We ran HSE06 on the gallium selenide GaSe (P-3m1, trigonal) and found that its calculated lowest direct bandgap is 1.67 eV. Experimentally, GaSe (2H epsilon layered hexagonal, P-6m2) has a smallest direct gap of 2.02 eV (300 K, optical absorption).

When Na2LiPO4 (I-4, tetragonal) is calculated with HSE06, the calculated lowest direct bandgap is 7.04 eV.

We ran HSE06 on ordered Na0.5Li0.5BaF3 (Fm-3m, cubic) and found that its calculated lowest direct bandgap is 8.48 eV.

When tetragonal BiOBr (P4/nmm) is calculated with HSE06+D3, the calculated lowest direct bandgap is 3.30 eV and the density is 8.45 g cm⁻³. In experiments on BiOBr (P4/nmm), the smallest direct gap is 3.0 eV (293 K, optical absorption) and the density is 8.082 g/cm³ (tetragonal, E0_1 type).

We ran HSE06 on the mercury tantalum tungsten sulfide HgTaWS4 (Amm2, orthorhombic) and found that its calculated lowest direct bandgap is 0.35 eV, its density is 6.07 g cm⁻³ and its signed distance to the hull of all other phases (positive above) is 21 meV per atom.

When WOBr3 (C2) is calculated with r2SCANh, the calculated lowest direct bandgap is 1.38 eV and the density is 5.41 g cm⁻³. In the lab, WOBr3 (phase not stated) shows a density of 5.87 g/cm³.

We ran r2SCAN on the cesium iodide CsI3 (Pnma, orthorhombic) and found that its calculated lowest direct bandgap is 2.19 eV. In the lab, it shows a band gap of 1.79 eV (single crystal).

When ThNBr (P4/nmm) is calculated with HSE06+D3, the calculated lowest direct bandgap is 3.65 eV, the density is 8.95 g cm⁻³ and the signed distance to the hull of all other phases (positive above) is -335 meV per atom.

When the cesium platinum oxide Cs6PtO2 (P-31m, trigonal) is calculated with HSE06, the calculated lowest direct bandgap is 2.20 eV.

When PbSn2I6 (R-3m) is calculated with HSE06, the calculated lowest direct bandgap is 2.45 eV.

We ran HSE06 on jadeite (NaAlSi2O6) (C2/c, monoclinic) and found that its calculated lowest direct bandgap is 7.43 eV.

When Sr5Pb3TeBr14 (Imm2, orthorhombic) is calculated with HSE06+D3, the calculated lowest direct bandgap is 3.09 eV, the density is 5.56 g cm⁻³ and the signed distance to the hull of all other phases (positive above) is 32 meV per atom.

We ran HSE06 on the protactinium tin nitride PaSnN3 (R3c, rhombohedral) and found that its calculated lowest direct bandgap is 3.29 eV.

When the copper chromium sulfide CuCrS2 (R3m, rhombohedral) is calculated with HSE06, the calculated lowest direct bandgap is 2.21 eV. When CuCrS2 (R3m) is measured, the smallest direct gap is 1.21 eV (nanostructure, UV-vis-NIR absorption).

When Cs2HfF6 (Fm-3m) is calculated with HSE06, the calculated lowest direct bandgap is 9.48 eV.

When Cs2AgPBr6 (Fm-3m) is calculated with HSE06, the calculated lowest direct bandgap is 2.29 eV.

When the potassium gallium bromide KGaBr4 (I41/a, tetragonal) is calculated with HSE06, the calculated lowest direct bandgap is 4.37 eV.

We ran HSE06 on SrSiF6 (R-3m, rhombohedral) and found that its calculated lowest direct bandgap is 10.07 eV.

We ran r2SCAN on Th2GeWN6 (R3, rhombohedral) and found that its calculated lowest direct bandgap is 1.96 eV.

We ran HSE06 on Li2TiTeO6 (Pnn2) and found that its calculated lowest direct bandgap is 4.23 eV and its calculated E_gap with SO coupling is 4.23 eV. Experiment gives it a band gap of 3.67 eV.

When PtSeO3 (C2/m, monoclinic) is calculated with HSE06, the calculated lowest direct bandgap is 2.14 eV.

When alpha-HfNI is calculated with HSE06+D3, the calculated lowest direct bandgap is 2.62 eV, the density is 7.73 g cm⁻³ and the signed distance to the hull of all other phases (positive above) is -104 meV per atom.

We ran HSE06 on Li15(N3)Te7 (Cm, monoclinic) and found that its calculated lowest direct bandgap is 2.97 eV, its density is 3.14 g cm⁻³ and its signed distance to the hull of all other phases (positive above) is 58 meV per atom.

We ran HSE06 on PbReO4I (R3, rhombohedral) and found that its calculated lowest direct bandgap is 3.38 eV.